Computed values

Ag3Be2AuSi2Se8 [P-4, No. 81] by r2SCAN meta-GGA => ρ_calc 5.72 g/cm3, energy relative to the most stable decomposition products 49 meV atom⁻¹, atomisation energy per atom 3.51 eV/atom
Cd6InSb4I3 [R3] by r²SCAN+rVV10 => energy relative to the most stable decomposition products 34 meV atom⁻¹
Bi4Ni4O11 [Pnma] by r²SCAN+U => calculated minimum direct band gap 1.56 eV
BiSc4O5 [I-4m2, No. 119], (105) face by r2SCAN meta-GGA => surface energy 0.8 J/m²
SiO2 [C2/c] by a learned potential, harmonic, on a structure that the potential relaxed and DFT didn't => lowest Γ-point optical phonon frequency from a machine-learned potential (negative if imaginary) 85 1/cm, highest zone-centre mode wavenumber from an ML force field neglecting LO/TO splitting 1261 1/cm, minimum phonon frequency over cell-doubling q-points with a machine-learned interatomic potential (negative values denote imaginary frequencies) 57 1/cm, wavenumber of the largest imaginary mode from a machine-learned force field (written as negative, 0 if absent) 0 1/cm, maximum phonon frequency (machine-learning potential) 1292 1/cm, average phonon frequency from a machine-learning interatomic potential 575 1/cm [experimental value: SiO2 (rutile (stishovite), P42/mnm): highest zone-centre phonon 967 cm⁻¹ (Raman scattering)]
Sc3Ni2Os4 [I4_1/amd, No. 141] by r²SCAN, Reuss's bound at 300 K => r2SCAN Reuss-averaged bulk modulus at 300 K 203.6 GPa
chalcopyrite MgSiAs2 [I-42d], (103) surface by r²SCAN+rVV10 => surface energy 1.0 J/m²
BiGaO3 [R3c, No. 161], (01-12) face by r2SCAN meta-GGA => surface energy 0.8 J/m²